Simulation summary

Q: What does GGA-PBE give for ilmenite-type zinc metastannate?
A: The lowest ω_opt(Γ) (< 0 if imaginary) is 104.5 cm^-1.

Q: What does PET-OMat-S (machine-learned potential) give for LaNi2Ge2 [No. 139] (-0.5% uniaxial strain parallel to [001])?
A: The lowest ω_opt(Γ) (< 0 if imaginary) is 50.70 cm^-1.

Q: What does DFT-LDA give for a sheet of GeSe?
A: The lowest ω_opt(Γ) (< 0 if imaginary) is 70.77 cm^-1.

Task: estimate the PBEsol+D3(BJ)-ATM result for LiOH [P4/nmm] (-2.4% uniaxial strain along [110]).
Answer: lowest ω_opt(Γ) (< 0 if imaginary) 242.4 cm^-1, mean high-frequency relative permittivity 2.429 and long-wavelength index of refraction (isotropic average) 1.558
When unstrained LiOH (P4/nmm) is measured, the refractive index is 1.464 (at 589 nm).

Task: estimate the MACE-MPA-0+D3(BJ) (machine-learned potential) result for copper silver selenide [No. 63] (+5.4% [001]/[100] shear strain).
Answer: lowest ω_opt(Γ) (< 0 if imaginary) 35.67 cm^-1

Task: estimate the MACE-MPA-0 (machine-learned potential) result for La2RuAlO6 [No. 87].
Answer: lowest ω_opt(Γ) (< 0 if imaginary) -96.28 cm^-1

Task: estimate the DFT-LDA result for hafnium oxide [No. 137] (+0.75% isotropic strain within the (001) plane).
Answer: lowest ω_opt(Γ) (< 0 if imaginary) 101.2 cm^-1 and mean high-frequency relative permittivity 5.174
Measurements on unstrained HfO2 (phase not stated) find an electronic permittivity of 4 (from refractive index squared).

Q: What does PET-OMat-S (machine-learned potential) give for Cu2SnAg [No. 187]?
A: The lowest ω_opt(Γ) (< 0 if imaginary) is 96.50 cm^-1.

Task: estimate the PET-OMat-S (machine-learned potential) result for AgCu4NiSn2 [No. 160].
Answer: lowest ω_opt(Γ) (< 0 if imaginary) 24.92 cm^-1

Q: What does rVV10 give for CdCl2-type cobalt chloride (+1.6% uniaxial strain parallel to [11-20])?
A: The lowest ω_opt(Γ) (< 0 if imaginary) is 149.6 cm^-1.

Task: estimate the GGA-PBEsol result for zinc oxide [No. 216] (+1.8% [001]/[110] shear strain).
Answer: lowest ω_opt(Γ) (< 0 if imaginary) 384.5 cm^-1

Task: estimate the GGA-PBE result for CuAl [P4/mmm].
Answer: lowest ω_opt(Γ) (< 0 if imaginary) 223.9 cm^-1

Task: estimate the SevenNet-l3i5 (machine-learned potential) result for Sr4Nb2O9 [No. 164].
Answer: lowest ω_opt(Γ) (< 0 if imaginary) -173.2 cm^-1

Task: estimate the PBE+D3(BJ) result for tungsten disulfide [No. 194] (-0.8% isotropic strain within the (0001) plane).
Answer: lowest ω_opt(Γ) (< 0 if imaginary) 30.63 cm^-1 and mean high-frequency relative permittivity 11.55
Experimentally, unstrained WS2 (3R, R3m) has an electronic permittivity of 6.8 (along c, 77 K, derived from reflectance at 0.83 um, liquid-nitrogen temperature).

Task: estimate the MACE-MPA-0 (machine-learned potential) result for chalcopyrite copper gallium diselenide.
Answer: lowest ω_opt(Γ) (< 0 if imaginary) 64.39 cm^-1

Q: What does DFT-LDA give for an ultrathin sheet of antimony telluride (uniaxial strain εxx = +1.6%, x ∥ shortest lattice vector)?
A: The lowest ω_opt(Γ) (< 0 if imaginary) is 50.39 cm^-1.